C2 Pd1 Rb2 (No. 162)
functional: DFT-HSE06
computed bandgap energy: 2.61 eV
experimental value: C2 Pd1 Rb2 (P-3m1): optical gap = 2.77 eV (at the absorption edge's inflection point, at an unstated temperature, by diffuse reflectance, on a powder)